Crystal	Symmetry	Theory	Remark	Result	measured
C<sub>16</sub>H<sub>20</sub>FeN<sub>14</sub>S<sub>2</sub>	P-1	r²SCAN+rVV10	-	Bader partial charge averaged over Fe sites 1.35 e; Bader partial charge averaged over C sites 0.68 e; Bader partial charge averaged over N sites -1.03 e; Bader partial charge averaged over H sites 0.10 e; Bader partial charge averaged over S sites 0.13 e	-
Ti8VSi2	C2/m	r²SCAN	-	minimum titanium–silicon bond distance d<sub>min</sub> 2.55 Å; minimum titanium–vanadium bond distance d<sub>min</sub> 2.61 Å	-
Cs2IrBr2F4	I4/mmm	HSE06	-	theoretical direct band gap 1.87 eV	-
NaCoHP<sub>2</sub>O<sub>7</sub>	P1	r²SCAN+U	-	3d orbital population per Co atom (occupied states) 7.2; mean energy of the filled cobalt 3d states measured from the valence band edge -2.16 eV; 1s orbital population per H atom (occupied states) 0.4; mean energy of the filled hydrogen 1s states measured from the valence band edge -8.48 eV; 3p orbital population per P atom (occupied states) 1.1; mean energy of the filled phosphorus 3p states measured from the valence band edge -6.10 eV	-
Mn<sub>2</sub>GaC	R3m	r²SCAN	-	real permittivity ε′ at 633 nm 7.2; dielectric loss factor ε″ at 633 nm wavelength 26	-
NaNp<sub>2</sub>F<sub>9</sub>	Pnma	r²SCAN	-	Np spin moment magnitude (with SOC) 2.50 μ_B; total spin magnetization with SOC 5.74 μB per formula unit	-
BaMgTe<sub>2</sub>O<sub>7</sub>	Ama2	r²SCAN	-	rate of change of the band gap with pressure 51.5 meV/GPa; theoretical V(dE_g/dV) -3.93 eV; theoretical slope of the minimum direct gap vs. ln(V/V<sub>0</sub>) -3.96 eV; bulk modulus 76.3 GPa	-
YSc	Pmma	r²SCAN	-	bandwidth of hyperbolic dispersion 0.00 eV; average imaginary part of the interband relative permittivity (800–2500 nm) 27	-
C7H6BNO3	P21/c	HSE06	-	theoretical band-gap energy 4.45 eV	-
Cs<sub>2</sub>AgRuCl<sub>6</sub>	P-3m1	r²SCAN+rVV10	-	density of states effective mass for electrons 1.2 m_e; effective density of states at the conduction band edge at 300 K 3.4e+19 cm⁻³; energy of the next same-spin conduction band above the lowest conduction band 1.64 eV; exchange splitting between the conduction band minima of the two spin channels 1.22 eV; effective mass of a hole (m*<sub>h</sub>) 3.2 m_e; hole DOS effective mass 3.4 m_e	-
CaNp4O12	C2/m	r²SCAN+U	-	mean Bader basin volume V<sub>Bader</sub> of Ca 11.7 Å³; mean Bader basin volume V<sub>Bader</sub> of Np 15.3 Å³; mean Bader basin volume V<sub>Bader</sub> of O 16.2 Å³	-
C7H13EuN2O12	P-1	r²SCAN+rVV10	-	magnetization 0.22 T	-
La<sub>2</sub>MgPd<sub>4</sub>Al<sub>3</sub>	P-4m2	r²SCAN	-	density of states at the Fermi energy 0.68 per eV per atom	-
FeNi<sub>6</sub>As	P4/mmm	r²SCAN	-	4p orbital population per As atom (occupied states) 3.8; arsenic 4p band centre (filled states only, Fermi level at zero) -5.71 eV	-
PrIrGe	Pnma	r²SCAN	-	average imaginary part of the interband relative permittivity (800–2500 nm) 30	-
BaSF<sub>6</sub>	C2	r²SCAN shifted to the HSE06 gap	-	E<sub>onset</sub> (direct absorption, α = 1/μm) 6.22 eV; theoretical absorption threshold measured from the band-gap energy 0.16 eV; E<sub>onset</sub> (direct absorption, α = 10/μm) 6.24 eV; direct absorption coefficient at 589 nm 0.00 per μm; maximum theoretical PV efficiency for a 0.5-micrometer-thick absorber (direct absorption only) 0.0 %	-
LaIn<sub>3</sub>Bi<sub>2</sub>	C2/c	r²SCAN+rVV10	-	5p orbital population per In atom (occupied states) 1.7; 6s orbital population per Bi atom (occupied states) 1.7; bismuth 6s band centre (filled states only, Fermi level at zero) -10.84 eV; 6p orbital population per Bi atom (occupied states) 3.2; bismuth 6p band centre (filled states only, Fermi level at zero) -2.77 eV	-
bismuth nickelate	P2<sub>1</sub>/m	HSE06	-	magnitude of the largest Ni magnetic moment within atomic spheres 1.68 μ_B	BiNiO3 (P-1): ordered moment = 1.76 μB (for Ni, 5 K, neutron powder diffraction)
PrBr2Cl	P21/m	r²SCAN+rVV10	-	formation enthalpy -2.38 eV atom⁻¹	-
YAuAl<sub>3</sub>	Pnma	r²SCAN	-	theoretical band-gap energy 0.00 eV	-
EuBe<sub>2</sub>(BO<sub>3</sub>)<sub>2</sub>	Fddd	r²SCAN	-	site-projected magnetic moment of Eu 6.86 μ_B	-
Ca<sub>4</sub>Bi<sub>2</sub>N	I4/mmm	r²SCAN+rVV10	-	volume-normalized absorption cross section of a small nanosphere in water (400–700 nm) 2.0 μm²/μm³; volume-normalized absorption cross section of a small nanosphere in water (700–1350 nm) 17 μm²/μm³	-
ScAlSe3	Ama2, No. 40	r²SCAN+rVV10	elastically unstable	density ρ 3.89 g/cm3	-
Cs<sub>2</sub>PbGeCl<sub>6</sub>	Fm-3m	r²SCAN+rVV10	-	Bader partial charge averaged over Cs sites 0.89 e; Bader partial charge averaged over Pb sites 1.29 e; Bader partial charge averaged over Ge sites 1.20 e; Bader partial charge averaged over Cl sites -0.71 e	-
RbAcTiSe<sub>4</sub>	P2<sub>1</sub>/m	r²SCAN+rVV10	-	mean Bader basin volume V<sub>Bader</sub> of Rb 29.1 Å³; mean Bader basin volume V<sub>Bader</sub> of Ac 25.8 Å³; mean Bader basin volume V<sub>Bader</sub> of Ti 10.7 Å³; mean Bader basin volume V<sub>Bader</sub> of Se 39.4 Å³	-
Sr6Bi2AsS	P21/c	r²SCAN+rVV10	-	formation enthalpy -1.35 eV atom⁻¹	-
C<sub>11</sub>H<sub>17</sub>F<sub>3</sub>N<sub>2</sub>O<sub>2</sub>	P-1	r²SCAN+rVV10	-	2p orbital population per C atom (occupied states) 2.7; mean energy of the filled carbon 2p states measured from the valence band edge -5.57 eV; 1s orbital population per H atom (occupied states) 0.7; mean energy of the filled hydrogen 1s states measured from the valence band edge -5.60 eV; 2p orbital population per O atom (occupied states) 4.7; mean energy of the filled oxygen 2p states measured from the valence band edge -3.51 eV	-
CaNi<sub>4</sub>Ga	Cmmm	r²SCAN	-	ρλ product along the least favorable axis 15.0 ×10⁻¹⁶ Ω m²	-
Eu<sub>5</sub>Pt<sub>2</sub>	C2/c	r²SCAN	-	ρλ product along the least favorable axis 51.1 ×10⁻¹⁶ Ω m²; transport spin polarisation -24 %	-
BaAu2Te2	Pnma	r²SCAN+rVV10	-	5p orbital population per Te atom (occupied states) 4.8; mean energy of the filled tellurium 5p states measured from the valence band edge -3.16 eV	-
Ni<sub>2</sub>InSi	P6<sub>3</sub>/mmc	r²SCAN	-	spectral reflectance R(λ) at 450 nm 38 %; spectral reflectance R(λ) at 550 nm 53 %; spectral reflectance R(λ) at 633 nm 58 %; spectral reflectance R(λ) at 650 nm 56 %	-
HgSnS	Cmcm	HSE06	-	theoretical band-gap energy 0.00 eV	-